compound	symmetry	case	expt.	method	remark	calculated electronic band gap [eV]
HfS2Se2Ti	C2, #5	-	-	HSEsol	-	2.04
HfN6Ti2Zr3	P-3m1, #164	[11-20] axis strained uniaxially by +3%	-	DFT-PBEsol	-	0.00
GaInLu2O6	P-6m2, #187	-	-	hybrid DFT (HSE06)	-	3.66
Bi2Sc2Se3Te3	Cm	-	-	HSE03	-	0.67
orthorhombic zinc monoarsenide	-	-	band gap 0.9 eV (diffuse reflectance)	DFT (r2SCAN)	doubtful: the k-points may have missed a band edge, or a crossing of bands	0.69
Ta2O5 (tantalum(V) oxide)	Pbam, #55	-	Ta2O5 (phase not stated): band gap 4.2 eV (300 K)	DFT-PBE	-	3.06
CrFe2NiTi4	R3m, #160	-	-	DFT-PBEsol	-	0.00
Na2NiO4V	C2/m, #12	-	-	DFT-PBE	doubtful: the gap is so narrow that the bands may be crossed or inverted	0.04
Be3O4Zn	Amm2, #38	[010] axis strained uniaxially by +1.5%	-	GW (G0W0 from PBE)	-	5.86
ordered ZnS0.5Se0.5	P3m1, #156	-	-	PBE0	-	2.98
cubic perovskite yttrium monoaluminate	-	-	-	DFT-PBE	-	2.86
AgAsO3	R3m, #160	-	-	PBE0@PBE	-	2.86